The Sc$_{\mathrm{Ti}}$ defect in D019 AlTi$_3$ (1 in 18) was studied in HSE06 hybrid DFT, where its calculated highest occupied to lowest unoccupied eigenvalue gap equals 0.000 eV.
The (110) surface of BaIrIn2 (space group Cmcm) (8.2 Å film) was studied in HSE06 hybrid DFT (remark: doubtful: it includes the strain energy of another functional's geometry), where its surface energy γ equals 0.91 J/m2.
The Zn$_{\mathrm{Al}}$ defect in purple plague (Al$_2$Au) (space group Fm-3m) (1 in 16) was studied in HSE06 hybrid DFT (remark: doubtful: it includes the strain energy of another functional's geometry), where its substitutional energy equals 0.55 eV.
Ge substituting for In in Rb2KInF6 (space group I4/m) (1 in 4) was studied in r2SCAN+rVV10, where its substitutional energy equals 2.55 eV.
The (001) surface plane of SnCr$_4$S$_8$ (space group F-43m) (10.0 Å film) was studied in HSEsol, where its magnetic moment equals 0.92 μ_B/atom.
CdO (space group I4/m) was studied in MACE-MPA-0 (machine-learned potential), where its V/N equals 20.3 Å³ per atom. Experimentally, CdO (Fm-3m) has a volume of 12.94 Å³/atom (diffraction).
Within MS-PBEl, the v$_{\mathrm{Al}}^{0}$ defect in Al$_3$AgTi$_2$ (space group R-3m) (24-atom cell) (remark: doubtful) is found to have a M$_{tot}$ per cell of 8.888 μ_B and a largest local magnetic moment (spin contribution) of 0.872 μ_B.
Within DFT-LDA, U2CrN3 (space group Immm) (remark: doubtful) is found to have a V/N of 11.8 Å³ per atom.